| Formula | Symmetry | Theory | Volume [Å³ per atom] | experiment |
|---|---|---|---|---|
| orthorhombic Cs2Te3 | Cmc2_1 | r²SCAN+rVV10 | 44.8 | - |
| rhombohedral ordered CdSe0.2S0.8 | R3m | r2SCAN | 26.1 | - |
| monoclinic SScSe2 | P2_1/m | r²SCAN+rVV10 | 22.2 | - |
| ZrP2Se6 | R3 | r²SCAN+rVV10 | 27.2 | - |
| orthorhombic Br4Fe3O4Sb2 | Cmce | r²SCAN+U+rVV10 | 21.7 | volume = 21.85 Å³/atom (293 K, diffraction) |
| alpha-NaO3V | - | r²SCAN+U | 13.9 | NaO3V (Cc): volume = 13.74 Å³/atom (diffraction) |
| tetragonal Co2Hf2Zn | P4/mbm | r2SCAN | 15.7 | - |
| orthorhombic Cu3LiSi | Cmcm | r2SCAN | 11.5 | - |